Computed values

Within HSE06 hybrid DFT, a 2D sheet of beta-GaS in No. 194 (2-layer) is found to have a calculated smallest direct gap of 3.175 eV. When bulk GaS (P63/mmc) is measured, the smallest direct gap is 2.92 eV (modulated reflectance at room temperature). Within DFT-LDA, a sheet of Zr2Ti2TeSe7 is found to have a vacuum work function of 5.38 eV. Be substituting for Al in wurtzite AlAs in P63mc (1 in 18) was studied in DFT (PBE) (remark: doubtful), where its energy of substitution equals 1.26 eV. A neutral vacant S site (site 5 of 7) in Mo₄S₇Se in No. 6 (supercell size: 24 atoms) was studied in DFT (PBE), where its calculated highest occupied to lowest unoccupied eigenvalue gap equals 0.161 eV. Within DFT (PBEsol), RhCuAl₄ in No. 97 is found to have a cell parameter a of 5.976 Å, a cell parameter along the c axis of 4.993 Å, a density of 5.111 g/cm3, a nearest-neighbor distance averaged over all atoms of 2.538 Å and a shortest interatomic distance d_min of 2.496 Å. Within r2SCAN meta-GGA, cotunnite-type BaCl₂ is found to have a cell parameter a of 7.894 Å, a b-axis length of 4.744 Å and a cell parameter along the c axis of 9.465 Å. Experiment gives BaCl2 (Pnma) a = 7.865, b = 4.731, c = 9.421 Å (quoted from Brackett et al., on the paper's own axes). Within DFT (PBEsol), In₂PSb in No. 160 is found to have an atomic volume of 30.3 Å³/atom. The (111) surface plane of Co in No. 227 (13.2 Å thick layer) was studied in MACE-MPA-0 (machine-learned potential), where its E_surf equals 2.45 J m-2. When Co (Fm-3m) is measured, the mean surface energy is 2.282 J/m² (high temperature, near melting point). Within HSE06@PBE, the (001) surface plane of theta-Al₂O₃ (5.5 Å thick layer) is found to have an electron affinity (EA) of 3.16 eV. In the lab, Al2O3 (phase not stated) shows an electron affinity of 1.92 eV. A neutral vacant K site in K₂PtF₆ in No. 147 (supercell size: 27 atoms) was studied in DFT (PBEsol), where its M_tot per cell equals 1 μ_B and its largest atomic spin magnetic moment equals 0.176 μ_B. Within DFT (PBE), the (001) surface plane of austenite (Fe) (5.2 Å thick layer) (remark: not the ground state) is found to have a magnetic moment per atom of 2.65 Bohr magnetons per atom. The (112̄0) surface plane of NaNCO in No. 160 (3.5 Å thick layer) was studied in DFT (PBE), where its electron affinity (EA) equals 1.53 eV. Within DFT-LDA, a neutral vacant O site (next to 1 Nb) in ScPb₂NbO₆ in No. 38 (30-atom simulation cell, with respect to the elemental phases) is found to have a formation energy E_f of 5.66 eV. The (110) surface plane of fcc Al (8.5 Å thick layer) was studied in SevenNet-0 (machine-learned potential), where its E_surf equals 0.71 J m-2. In the lab, Al (Fm-3m) shows a mean surface energy of 1.14 J/m² (in ultra high vacuum or helium). rock-salt CaSe in Fm-3m was studied in DFT (PBEsol), where its highest zone-center phonon frequency of the computed cell equals 198.9 cm-1. Within DFT-LDA, CuSn₅O₆ in No. 99 is found to have a N(E) within ~0.4 eV of EF of 0.141 states/eV per atom.